Simulation summary

Q: What does rSCAN give for body-centered cubic W?
A: The density of states within about 0.4 eV of the Fermi energy is 0.415 states/eV per atom.

Task: estimate the RPBE result for ordered RuGe0.5Si0.5(100) surface (space group P2_1) (19.2 Å thin film) (remark: doubtful: it includes the strain energy of another functional's geometry).
Answer: surface energy 1.57 J m⁻²

Q: What does PBEsol give for hexagonal perovskite CsMgCl3(11-20) surface (7.5 Å thin film)?
A: The electron affinity is 1.40 eV.

Experimentally, MgGeO3 (Pbca) has an optical gap of 5.68 eV (polycrystal, 295 K, diffuse reflectance).
Q: What does HSE06 give for clinoenstatite-type MgGeO3?
A: The theoretical Eg is 4.32 eV.

Task: estimate the LDA result for a 2D form of BiSbO2Br2 (remark: doubtful: it includes the strain energy of another functional's geometry).
Answer: E_mix (reference: BiOBr and SbOBr sheets of the same type) -11.17 meV atom⁻¹

In the lab, TiS2 (P-3m1) shows a volume of 19.14 Å³/atom (diffraction).
Task: estimate the PBE+D3(BJ) result for the titanium sulfide TiS2 (space group P-3m1).
Answer: volume 17.9 A^3/atom

Q: What does r²SCAN give for marcasite FeS2?
A: The theoretical maximum gap around the Fermi energy is 1.337 eV and the theoretical gap between the highest occupied and lowest unoccupied levels is 1.337 eV.

Task: estimate the LDA result for Cs substituting for Ba (site 1 of 2) in BaNbO3 (space group P63/mmc) (1 in 6).
Answer: substitutional energy 1.98 eV

Task: estimate the PBEsol result for substitutional Nb on the W site (NbW) (site 2 of 2) in tungsten nitride WN (space group P6_3/mmc) (substitution level 1/16) (remark: doubtful).
Answer: substitutional energy -2.03 eV

Q: What does PBEsol give for Zn at a substitutional site (ZnCu) in face-centered cubic Cu (substitution level 1/27) (remark: doubtful: the k-mesh, or the interpolation on it, may be too coarse)?
A: The density of states within about 0.4 eV of the Fermi energy is 0.323 states/eV per atom.

Task: estimate the r²SCAN result for ordered Cd0.5Zn0.5Se(010) surface (space group Pmc2_1) (21.6 Å thin film).
Answer: surface energy 0.36 J m⁻²

Experimentally, Cd0.5Zn0.5S0.5Se0.5 (wurtzite, P63mc) has a band gap of 2.45 eV (film, 300 K, optical transmission).
Task: estimate the HSE06@PBE result for CdZnSSe (space group P3m1) (under -1.5% of biaxial strain in the (0001) plane (on the ordered crystal's own axes)).
Answer: theoretical maximum gap around the Fermi energy 1.667 eV and theoretical gap between the highest occupied and lowest unoccupied levels 1.667 eV